Calculated properties

1. epsilon-TiH2 (I4/mmm), at 3 GPa: PET-OMAD-S (machine-learned potential) mean atomic volume 6.8 Å^3/atom [experiment: TiH2 (I4/mmm) at ambient pressure: volume = 7.25 Å³/atom (diffraction)]